r²SCAN predicts that the (100) surface of rock-salt TaC in Fm-3m has an adsorption energy of H by r2SCAN of -0.03 eV, an adsorption energy of Cl by r2SCAN of -1.55 eV and an adsorption energy of H less that of Cl by r2SCAN of 1.52 eV.
r²SCAN, with the LDA for the positron predicts that Fe5B6 in Cmmm has a positron lifetime in the perfect crystal of 93.7 ps.
r²SCAN+rVV10 predicts that tetragonal KAg₂PS₄ in I-42m, no. 121 has a volume of 22 Å³/atom. In experiments on it, the volume is 22.56 Å³/atom (diffraction).
HSE gives orthorhombic Tb₃CoO₆ in Cmc2₁, no. 36 (remark: 4f levels left out) a computed least direct gap of 3.29 eV.
r²SCAN predicts that orthorhombic ordered Na₀.₇₅Li₀.₂₅ in Immm, no. 71 has an energy of the cheapest swap of two unlike atoms of -0.02 eV.
r²SCAN gives FeV16Si7O56 in P-1 (remark: the magnetic order is undecided) a largest atomic moment of 3.03 μB, a magnetisation of 0.04 T and a lead of parallel spins over the best other order of 0.0 meV per magnetic atom.
r²SCAN predicts that rhombohedral Hf₂Mn₃Ir in R-3m, no. 166 has a density of 12.43 g/cm³, an energy above competing phases of -39 meV/atom, a cohesive energy of 5.43 eV/atom and a states at Fermi level of 0.72 per eV per atom.
HSE gives K6PtSb2 in R-3m a computed least direct gap of 0.68 eV.
r²SCAN predicts that monoclinic TaNb₄C₄ in Cm, no. 8 has a volume of 12 Å³/atom.
r²SCAN+rVV10 gives monoclinic RbC₃O₃ in C2/m, no. 12 a shear modulus of 12 GPa and a Young's modulus of 32 GPa.
r²SCAN+rVV10 gives chalcopyrite BeGeP₂ an elongation of the equilibrium shape of 1.03, a flatness of the equilibrium shape of 1, a share of the equilibrium shape on its main form of face of 29 %, a mean surface energy of the equilibrium shape of 1.34 J/m², a formation energy of a 5 nm particle of -0.161 eV per atom and a sphericity of the equilibrium shape of 0.96.
r²SCAN predicts that tetragonal ordered Sn₀.₂₅Ge₀.₅Si₀.₂₅ (102) in I-42d, no. 122 (slab: large) has an adsorption energy of H by r2SCAN of -0.45 eV.